| Formula | Space group | Case | Theory | Remark | Result | expt. |
|---|---|---|---|---|---|---|
| 2H-WSe₂ | - | strained +1.5% in shear between [11̄00] and [0001] | DFT-PBEsol | - | hole eff. mass (directional harmonic avg.) 0.832 m_e | WSe2 (1H monolayer, P63/mmc): hole mass = 0.4 m_e (monolayer, doped, scanning SET compressibility) |
| diamond (C) | - | (001) biaxial strain, ε = -2% | DFT-r2SCAN | - | hole eff. mass (directional harmonic avg.) 0.308 m_e | C (diamond, Fd-3m): hole mass = 1.1 m_e (single crystal, effective mass from Hall data, natural p-type, Hall measurements) |
| Cs₂In₂Br₃F₃ | R3m, No. 160 | - | DFT-PBEsol | - | hole eff. mass (directional harmonic avg.) 1.242 m_e | - |
| ZnInGaTe₄ | C2, No. 5 | - | LAK | - | hole eff. mass (directional harmonic avg.) 0.272 m_e | - |
| CuBiBr₂I₂ | P2/m, No. 10 | pressure: 3 GPa | vdW-DF-C09 | doubtful | hole eff. mass (directional harmonic avg.) 0.759 m_e | - |
| Mg2CdZnS4 | Cm | - | DFT-PBEsol | - | hole eff. mass (directional harmonic avg.) 0.500 m_e; isotropic shear modulus μ (Hill approximation) 20.06 GPa; E_Hill 54.41 GPa; νH 0.356; polycrystalline longitudinal sound velocity 5.208 km/s | - |
| LiTl₂Bi₃Se₆ | C2/m, No. 12 | - | DFT-PBE | - | hole eff. mass (directional harmonic avg.) 0.306 m_e | - |
| Se | P3₁21, No. 152 | +2% [112̄0] uniaxial strain, lateral dimensions fixed | PBE+D3(BJ) | - | hole eff. mass (directional harmonic avg.) 0.233 m_e; strain-induced change in total energy 0.868 meV per atom; uniaxial stress (+ tensile, − compressive) 0.637 GPa | unstrained Se (trigonal, P3121): hole mass = 1.4 m_e (density-of-states) |